Calculated properties

When Ni4Nb (I4/m) is calculated with MS1, the average volume per atom is 11.7 Å³ per atom.
We ran PET-MAD-S 1.6 (machine-learned potential) on sodium yttrium tetrafluoride (P4/mmm) and found that its average volume per atom is 13.1 Å³ per atom.
We ran HSE06 on Sr3Ba3P3ICl2 (Cm) (ε_biax = -3.6% in the (001) plane) and found that its average volume per atom is 33.2 Å³ per atom.
We ran PET-OMat-S (machine-learned potential) on InTl3K2Br6 (C2) and found that its average volume per atom is 38.3 Å³ per atom.
We ran LDA on Ca3Sn2PbTe6 (C2/m) and found that its average volume per atom is 31.1 Å³ per atom.
We ran mBEEF on ordered SrRu2SiAs0.5P0.5 (Amm2) (under uniaxial strain of -3% in the [010] direction) and found that its average volume per atom is 18.1 Å³ per atom.
We ran SevenNet-l3i5+D3(BJ) (machine-learned potential) on Ga4In2PAs5 (Pmm2) and found that its average volume per atom is 24.2 Å³ per atom.
We ran r2SCAN on ordered Ag2S0.5Se0.5 (P4mm) and found that its average volume per atom is 23.5 Å³ per atom.
When Au4Lu (I4/mmm) is calculated with HSE06, the average volume per atom is 20.0 Å³ per atom.
When Ca2ZnPtN (P4/mmm) is calculated with optB88-vdW, the average volume per atom is 18.3 Å³ per atom.
In experiments on unstrained HfSiO4 (I41/amd), the volume is 10.73 Å³/atom (diffraction). When zircon-type hafnium(IV) silicate (ε_biax = +1% in the (100) plane) is calculated with r2SCAN+SOC, the average volume per atom is 10.9 Å³ per atom.
When Mg2YSi2 (P4/mmm) (-0.8% biaxial strain in the (001) plane) is calculated with r2SCAN, the average volume per atom is 19.9 Å³ per atom.
We ran PET-MAD-S 1.6 (machine-learned potential) on SnInAu2Ba (I-4m2) and found that its average volume per atom is 26.3 Å³ per atom.
When ordered Mg0.5Cd0.5GeAs2 (I-4) (under uniaxial strain of +1% in the [100] direction) is calculated with PBEsol, the average volume per atom is 24.8 Å³ per atom.
In experiments on Ca2Ta2O7 (Fd-3m) at ambient pressure, the volume is 12.67 Å³/atom (diffraction). We ran PBEsol on calcium pyrotantalate (Fd-3m) (under an applied pressure of 5 GPa) and found that its average volume per atom is 12.4 Å³ per atom.
We ran LDA on Ca2CdTe3 (P-3m1) and found that its average volume per atom is 28.8 Å³ per atom.
When V2Mn (I4/mmm) is calculated with optB88-vdW, the average volume per atom is 12.2 Å³ per atom.
We ran PET-OMAD-S+D3(BJ) (machine-learned potential) on Al2Te5 (Cmc21) (ε_biax = +2% in the (001) plane) and found that its average volume per atom is 29.5 Å³ per atom.
When CaSnTi2O6 (Amm2) is calculated with PBEsol, the average volume per atom is 12.6 Å³ per atom.
When Ta3AsP2 (P-6m2) is calculated with PET-OMat-S (machine-learned potential), the average volume per atom is 16.4 Å³ per atom.
When ordered GaAs0.2Sb0.8 (Cm) is calculated with r2SCAN, the average volume per atom is 27.5 Å³ per atom.
When Hg2BeSe2Te (Imm2) is calculated with r2SCAN, the average volume per atom is 26.7 Å³ per atom.
We ran HSE06 on In2AlNP2 (P3m1) and found that its average volume per atom is 20.2 Å³ per atom.
When In3GaSe2S2 (R3m) is calculated with r2SCAN+D3(BJ)-ATM, the average volume per atom is 26.9 Å³ per atom.
When AuNiPt8 (P4/m) is calculated with PBEsol, the average volume per atom is 14.8 Å³ per atom.
We ran SCAN+rVV10 on molybdenum diphosphide (C2/m) and found that its average volume per atom is 14.4 Å³ per atom.
When ordered NaCuSe0.5Te0.5 (P-6m2) is calculated with PET-MAD-S 1.6 (machine-learned potential), the average volume per atom is 21.8 Å³ per atom.
When NbV (P4/nmm) is calculated with revTPSS, the average volume per atom is 15.4 Å³ per atom.
When CrCdGaF6 (P312) is calculated with r2SCAN+rVV10, the average volume per atom is 15.3 Å³ per atom.
When ZnRhMg (Amm2) (ε_biax = +2% in the (100) plane) is calculated with PBEsol, the average volume per atom is 14.8 Å³ per atom.
We ran rMS-RPBEl on Ge2Si3 (P63/mmc) and found that its average volume per atom is 18.4 Å³ per atom.
When Mg2GeSe4 (Fd-3m) (under an applied pressure of 1.5 GPa) is calculated with HSE12, the average volume per atom is 22.1 Å³ per atom.